## Co4HfZrGe4 [Cmmm]
PET-OMat-S (machine-learned potential) results
bulk modulus: 161 GPa

## CaMnBr₆ [C2, No. 5]
r²SCAN+rVV10 results
volume: 30.2 Å³ per atom

## Lu₂SiGeS₂ [P4̄m2, No. 115]
optB86b-vdW results
density of states within about 0.4 eV of the Fermi level: 0.292 states/eV per atom

## RbYIn₂F₆ [R3, No. 146]
PBEsol results
volume: 21.2 Å³ per atom

## SrCu [R3̄m, No. 166], -3% uniaxial strain along [0001]
MN12-L results
density of states within about 0.2 eV of the Fermi level: 0.632 states/eV per atom
mean Fermi velocity: 4.239 10⁵ m/s

## InTl₂ [I4/mmm, No. 139]
r2SCAN results
volume: 28.9 Å³ per atom

## Ge₅C₃ [R3m, No. 160]
HISS results
volume: 15.0 Å³ per atom

## Sr₃Sc₂O₆ [I4/mmm, No. 139]
WC results
calculated band gap: 2.54 eV

## MgGa₂GeN₄ [I4̄2m, No. 121], -1.5% uniaxial strain along [001]
HSE06 results
volume: 11.5 Å³ per atom

## Lu2Pt2Al [C2/m]
PBEsol results
volume: 19.4 Å³ per atom

## Sc₄Zn₃Al [R3̄m, No. 166]
r2SCAN results
density of states within about 0.2 eV of the Fermi level: 0.681 states/eV per atom

## RbLiI₂O₆ [Pm, No. 6]
r²SCAN+rVV10 results
calculated band gap: 3.20 eV

## β-Ge3N4 [P63/m]
r2SCAN results
lowest optical phonon at the zone centre (negative if imaginary): 112.7 cm⁻¹
mean electronic relative permittivity: 4.773
long-wavelength refractive index (mean over directions): 2.185
birefringence (extraordinary less ordinary index): 0.032
expt.: Ge3N4 (Fd-3m): refractive index = 2.4 (Brillouin scattering combined with laser ultrasonics)

## 4H-SiC [P6₃mc, No. 186], +1.5% shear strain between [0001] and [1-100]
non-SCC DFTB (tight binding) results
energy relative to the unstrained cell: 1.233 meV/atom
shear stress: 2.497 GPa

## GaAl6P4As3 [R3m], -2% biaxial strain in the (11-20) plane
PBEsol results
strain normal to the (11-20) plane: 1.383 %

## CrMn₂Pt [P4/mmm, No. 123]
PBEsol+SOC results
remark: doubtful
net magnetic moment: 0.47 μB per atom

## InAl₃As₄ [P3m1, No. 156]
r2SCAN results
volume: 24.2 Å³ per atom

## chalcopyrite CdGeAs₂
LDA results
volume: 24.3 Å³ per atom

## Cs₂ThBr₂Cl₃I [Fmm2, No. 42]
r2SCAN results
density: 4.086 g/cm³
mean distance to the nearest neighbour: 3.036 Å
lattice constant a: 11.09 Å
lattice constant b: 11.46 Å
lattice constant c: 11.40 Å
mean distance from Br to its nearest neighbour: 2.851 Å

## V5Cr [P4/mmm], on the lattice of Ta5Cr
r2SCAN results
remark: doubtful
mean distance to the nearest neighbour: 2.763 Å
mean distance from the V site to its first shell of neighbours: 2.958 Å

## K2TaNbO6 [Imm2], -1% biaxial strain in the (010) plane
MACE-MPA-0 (machine-learned potential) results
volume: 13.2 Å³ per atom

## Mn3Pb [Fm-3m]
HISS results
remark: not the ground state
density of states within about 0.2 eV of the Fermi level: 0.669 states/eV per atom
spin polarisation near the Fermi level: -37.49 %
largest spin moment on one atom: 4.732 μB

## Ra₂LaOsO₆ [Fm3̄m, No. 225]
PBEsol results
remark: not the ground state
formation energy: -2.43 eV per atom

## MoSi2-type Au₂Al
mBEEF results
formation energy: -0.48 eV per atom
expt.: Au2Al (γ): formation enthalpy = -104.7 kJ/mol